First-principles data

hexagonal lanthanum sesquioxide (space group P3̄m1, trigonal), +1.5% biaxial strain in the (0001) plane by HSE06@PBE => calculated electronic band gap 5.55 eV [observed: unstrained La2O3 (P-3m1): band gap 5.5 eV (optical edge)]
WSe₂ (tungsten(IV) selenide), sheet by revPBE (remark: without LO-TO splitting) => highest Γ-point phonon frequency 297 cm⁻¹
Sc3AlN4 (space group P4/mmm) by PET-OMat-S (machine-learned potential) => ΔEf -1.71 eV/atom
Y-123 (YBa₂Cu₃O₇), +3% uniaxial strain along [100] by GGA-PBEsol => mean density of states in a window of roughly ±0.4 eV centred on EF 0.394 states/eV per atom, uniaxial stress (tension positive) 4.118 GPa
TiMo₆Al (space group Pm3̄, cubic), -3% uniaxial strain along [111] by RPBE => mean density of states in a window of roughly ±0.2 eV centred on EF 0.721 states/eV per atom, strain-induced change in total energy 8.572 meV per atom, uniaxial stress (tension positive) -5.796 GPa
Ru₂Si₃ (diruthenium trisilicide) (space group Pbcn, orthorhombic) by PBE0@PBE => calculated electronic band gap 1.72 eV [observed: band gap 0.7 eV (orthorhombic, bulk sample, from intrinsic conduction, high-temperature resistivity)]
anatase titanium(IV) oxide (space group I4₁/amd, tetragonal), at 6 GPa by GGA-PBEsol => static relative permittivity 43.1 [observed: TiO2 (anatase, I41/amd) at ambient pressure: static permittivity 31 (298 K, at 1 MHz)]
RhCo₂ (space group C2/m, monoclinic), -3% uniaxial strain along [010] by GGA-PBEsol => mean density of states in a window of roughly ±0.2 eV centred on EF 1.457 states/eV per atom, spin polarization P close to the Fermi level -19.46 %, max. atomic spin moment ms 1.700 μ_B, uniaxial stress (tension positive) -11.10 GPa
antiferrodistortive strontium titanium trioxide, -2.4% biaxial strain in the (001) plane by GGA-PBE => out-of-plane strain ε⊥ for the (001) orientation 1.869 %
Ti₃VO₈ (space group Immm, orthorhombic), -1% uniaxial strain along [010] by CHGNet 0.3.0 (machine-learned potential) => strain-induced change in total energy 0.535 meV per atom, uniaxial stress (tension positive) -1.551 GPa
ilmenite-type zinc metagermanate (space group R3̄, rhombohedral) by GGA-PBEsol => ΔEf -1.65 eV/atom
Sn₃S₄Se₂ (space group P3m1, trigonal), +1.2% biaxial strain in the (0001) plane by HSE06@PBE => calculated direct gap Eg,dir 1.819 eV